{"formula": "ZrPbSe4", "sg": "P-3m1", "xc": "PET-MAD-S 1.6 (machine-learned potential)", "remark": "doubtful: it includes the strain energy of another functional's geometry", "formation enthalpy [eV per atom]": -0.82}
{"formula": "La2WS6", "sg": "R-3, no. 148", "case": "at 3 GPa", "xc": "PBE", "lattice parameter a [Å]": 6.735, "lattice constant c [Å]": 14.64, "crystal density [g/cc]": 5.665, "mean nearest-neighbour distance [Å]": 2.480, "minimum distance from La to its nearest neighbors [Å]": 2.838, "distance from La to its farthest first-shell neighbor [Å]": 3.221}
{"formula": "ordered Sr0.5Ca0.5O", "sg": "P4/mmm, no. 123", "xc": "LDA", "calculated energy band gap [eV]": 3.17}
{"formula": "ordered KTa0.5Nb0.5Se3", "sg": "P4/mmm, no. 123", "xc": "LDA", "elastic stiffness c33 [GPa]": 148.4, "elastic stiffness c44 [GPa]": 22.00, "νH": 0.316, "polycrystalline longitudinal sound velocity [km/s]": 4.664, "shear sound speed (polycrystalline) [km/s]": 2.421, "θD from the mean sound velocity [K]": 275.2}
{"formula": "CaGa4O7", "sg": "C2/c", "xc": "HSE06@PBE", "calculated energy band gap [eV]": 4.18}
{"formula": "BaCa2Sb2", "sg": "Cmc21", "xc": "PBEsol", "crystal density [g/cc]": 4.364, "mean nearest-neighbour distance [Å]": 3.186, "lattice parameter a [Å]": 5.038, "lattice parameter b [Å]": 19.31, "lattice constant c [Å]": 7.213, "avg. 1NN shell distance (Sb site) [Å]": 3.282}
{"formula": "HfNbTi2O8", "sg": "Pmmm, no. 47", "case": "under biaxial strain of -1% in the (100) plane", "xc": "PBE", "calculated energy band gap [eV]": 0.00}
{"formula": "tetragonal perovskite barium metatitanate", "case": "uniaxial strain ∥ [100]: -1%", "xc": "SevenNet-l3i5 (machine-learned potential)", "E_strain [meV/atom]": 0.751, "uniaxial normal stress (compression negative) [GPa]": -1.767}
{"formula": "InGa2As2P", "sg": "P3m1", "xc": "PBEsol", "crystal density [g/cc]": 5.108, "mean nearest-neighbour distance [Å]": 2.453, "lattice parameter a [Å]": 4.034, "lattice constant c [Å]": 20.08, "average nearest-neighbor distance at the 4-coordinate Ga site [Å]": 2.447}
{"formula": "4H-zinc monoselenide", "case": "under biaxial strain of +3.6% in the (0001) plane", "xc": "PBEsol", "remark": "doubtful", "average ε∞": 7.602, "n_avg (long-wavelength limit, mean over directions)": 2.757, "experimental value": "unstrained ZnSe (F-43m): electronic permittivity = 6.2, refractive index = 2.62 (average index, visible)"}
{"formula": "MgGdAl2", "sg": "Pnma, no. 62", "xc": "PBE+U", "formation enthalpy [eV per atom]": -0.30}
{"formula": "SrCaTi2O6", "sg": "P4/mmm", "xc": "PBEsol", "volume per atom [Å3/atom]": 11.6}
{"formula": "CrNb2CN2", "sg": "Immm, no. 71", "xc": "PBE", "magnetic moment [μ_B/atom]": 0.39}
{"formula": "rocksalt gallium monoarsenide", "sg": "Fm-3m, no. 225", "xc": "GFN1-xTB (tight binding)", "volume per atom [Å3/atom]": 19.6, "experimental value": "GaAs (F-43m): volume = 22.59 Å³/atom (diffraction)"}
{"formula": "K3Mn2VO8", "sg": "P-3m1, no. 164", "xc": "PBE+U", "formation enthalpy [eV per atom]": -1.85}
{"formula": "Cd2HgSTe2", "sg": "Imm2", "case": "-0.8% uniaxial strain along [001]", "xc": "Stillinger-Weber (force field)", "E_strain [meV/atom]": 0.274, "uniaxial normal stress (compression negative) [GPa]": -0.352}
{"formula": "In2SeS", "sg": "P-6m2", "case": "-1.5% biaxial strain in the (0001) plane", "xc": "PBE0@PBE", "calculated energy band gap [eV]": 2.14}
{"formula": "ordered Ba0.5Sr0.5Sb2O6", "sg": "P2/m, no. 10", "case": "uniaxial [100] strain of +2.25%, laterally clamped", "xc": "PBEsol", "uniaxial normal stress (compression negative) [GPa]": 4.643}
{"formula": "ordered In0.5Ga0.5S", "sg": "P-6m2, no. 187", "xc": "PBE+D3", "lowest Γ-point phonon frequency excluding acoustic modes (imaginary reported as negative) [cm-1]": 44.66}
{"formula": "ScSi2NbO8", "sg": "I-4m2", "case": "-2.4% biaxial strain in the (110) plane", "xc": "PBEsol", "CBM effective mass [m_e]": 1.59}
{"formula": "SnSi7Ge8", "sg": "Cm", "case": "-1.2% biaxial strain in the (100) plane", "xc": "GFN1-xTB (tight binding)", "remark": "doubtful: the gap is so narrow that the bands may be inverted", "CBM effective mass [m_e]": 0.29}
{"formula": "germanium(II) sulfide", "sg": "R3m, no. 160", "xc": "PBEsol", "volume per atom [Å3/atom]": 19.2, "experimental value": "GeS (Pnma): volume = 20.54 Å³/atom (diffraction)"}
{"formula": "MgCoTe4", "sg": "P2_1/c, no. 14", "xc": "SevenNet-0 (machine-learned potential)", "volume per atom [Å3/atom]": 24.8}
{"formula": "CuPt2FeO4", "sg": "C2/m", "case": "+1.5% biaxial strain in the (010) plane", "xc": "PBE", "volume per atom [Å3/atom]": 11.4}
{"formula": "ordered Hg0.5Cd0.5Se0.5Te0.5", "sg": "Pmm2, no. 25", "case": "under biaxial strain of -1.5% in the (010) plane", "xc": "HSE06", "calculated smallest valence-to-conduction band gap at the same k-point [eV]": 0.513}
{"formula": "TiNiSi2", "sg": "P4/mmm, no. 123", "case": "uniaxial [001] strain of +2.4%, laterally clamped", "xc": "LDA", "density of electronic states g(E) within roughly 0.2 eV on either side of the Fermi level [states/eV per atom]": 0.488, "⟨vF⟩ [10⁵ m/s]": 4.198, "E_strain [meV/atom]": 6.099, "uniaxial normal stress (compression negative) [GPa]": 6.606}
{"formula": "K4ZnP2", "sg": "C222_1, no. 20", "xc": "r2SCAN", "volume per atom [Å3/atom]": 31.4, "experimental value": "K4ZnP2 (R-3m): volume = 34.53 Å³/atom (diffraction)"}
{"formula": "B6AlSb7", "sg": "Cm, no. 8", "case": "uniaxial strain ∥ [100]: +1.2%", "xc": "PET-OMAD-S+D3(BJ) (machine-learned potential)", "volume per atom [Å3/atom]": 18.7}
{"formula": "Sr2HfRuO6", "sg": "I4/m", "xc": "PBEsol", "density of electronic states g(E) within roughly 0.2 eV on either side of the Fermi level [states/eV per atom]": 0.268, "spin polarization near the Fermi level [%]": -94.22}
{"formula": "Ta2NbCN2", "sg": "Pm, no. 6", "case": "uniaxial strain ∥ [010]: +2.25%", "xc": "r²SCAN+rVV10", "density of electronic states g(E) within roughly 0.2 eV on either side of the Fermi level [states/eV per atom]": 0.215}
{"formula": "SnGeO4", "sg": "P-421m", "case": "+3% shear strain between [001] and [110]", "xc": "rigid-ion Morse (force field)", "E_strain [meV/atom]": 4.192, "shear stress [GPa]": 4.216}
{"formula": "orthorhombic caustic soda", "case": "under biaxial strain of +1.5% in the (001) plane", "xc": "r2SCAN", "CBM effective mass [m_e]": 0.51}